Simulation summary

TiCd5 (Cmmm, orthorhombic) by DFT-r2SCAN -> calculated density 8.31 g/cm³, energy relative to competing phases 20 meV per atom, cohesive energy of the solid 1.68 eV/atom, D(EF) 0.36 per eV per atom
Ga4AlSb5 (R3m) by r²SCAN+rVV10 -> net magnetic moment μ 0.0 μB per atom
NiBi3 (Pnma, orthorhombic) by r²SCAN+rVV10 -> mean energy for a set of vacant lattice sites 0.30 eV
FeAlO3(01-15) surface (R-3, rhombohedral) by DFT-r2SCAN -> surface formation energy 1.6 J/m^2
Lu2SiO5 (C2/c) by DFT-HSE06 (remark: without LO-TO splitting) -> highest phonon wavenumber at q = 0 (without LO–TO splitting) 984 cm⁻¹
Sr2Al6O11 (Pnnm, orthorhombic) by DFT-HSE06 -> calculated band gap Eg 5.9 eV
FeRh5Al4 (P4/mmm, tetragonal) by DFT-r2SCAN -> degree of current spin polarization (negative when minority-spin dominated) 42 %, ħω_p (minimum over directions) 3.42 eV, largest principal plasma frequency 4.22 eV, product of bulk resistivity and electron mean free path 21.1 10⁻¹⁶ Ω m², (ρλ)_min (best transport axis) 17.8 10⁻¹⁶ Ω m², ρλ along the worst axis 33.4 10⁻¹⁶ Ω m²
CeCo9Si4 (I4/mcm, tetragonal) by DFT-r2SCAN -> calculated density 7.60 g/cm³, energy relative to competing phases -5 meV per atom, cohesive energy of the solid 5.05 eV/atom, D(EF) 0.42 per eV per atom
Cs2BaNb2O7 (Fmm2, orthorhombic) by DFT-HSE06 -> calculated direct gap Eg^dir 4.12 eV, calculated Eg (with SOC) 3.62 eV
aluminate sodalite Sr4Al6O12S by an estimate of Ce³⁺'s light (PBEsol ΔSCF and a learned potential's force constants, scaled to measurement) -> estimated Ce³⁺ 5d→4f emission energy 3.79 eV
Hg2CdZnS4 (I-4, tetragonal) by DFT-HSE06 -> calculated band gap Eg 1.4 eV
CrI2Cl (C2/m, monoclinic) by r²SCAN+rVV10 -> incompressibility 17 GPa